Q: What does PBE+D3(BJ) give for HfS2 (Pa-3)?
A: The energy relative to the octahedral (1T) structure is 242.4 meV/atom.

Q: What does rev-vdW-DF2 give for PdCuSnBi (P3m1)?
A: The volume is 22 Å³ per atom.

Q: What does CHGNet 0.3.0 (machine-learned potential) give for MgZn2O3 (P63mc) (+3% biaxial strain in the (10-10) plane)?
A: The volume is 13 Å³ per atom.

Q: What does GGA-PBE give for MnFe2Pd9 (P4/mmm)?
A: The magnetic moment is 1.1 μB per atom.

Q: What does r2SCAN+D3(BJ) give for PtSeTe (P3m1) (+2% uniaxial strain along [1-100])?
A: The volume is 23 Å³ per atom.

Task: estimate the r2SCANh result for SrFe2HfO6 (R3).
Answer: calculated smallest direct gap 3.130 eV and largest spin moment on one atom 4.093 μB

Task: estimate the WC result for hcp Lu.
Answer: volume 27 Å³ per atom
Measurements on it find a volume of 29.50 Å³/atom (diffraction).

Task: estimate the GGA-PBE result for In3GaPSb3 (Pmm2) (+2.25% biaxial strain in the (001) plane).
Answer: volume 33 Å³ per atom

Q: What does GLLB-SC give for CdZnS2 (P63mc) (-2% biaxial strain in the (10-10) plane)?
A: The calculated band gap is 2.7 eV.

Q: What does GGA-PBEsol give for InSc2N3 (P-3m1) (on the lattice of YSc2N3)?
A: The calculated smallest direct gap is 1.999 eV.

Q: What does r²SCAN give for LiBF4 (Cmcm)?
A: The lowest optical phonon at the zone centre (negative if imaginary) is 62.55 cm⁻¹, the mean electronic relative permittivity is 1.819 and the long-wavelength refractive index (mean over directions) is 1.349.

Q: What does PBE+D3(BJ) give for δ-Sb2Te (-0.5% biaxial strain in the (0001) plane) (remark: doubtful)?
A: The density of states within about 0.2 eV of the Fermi level is 0.090 states/eV per atom.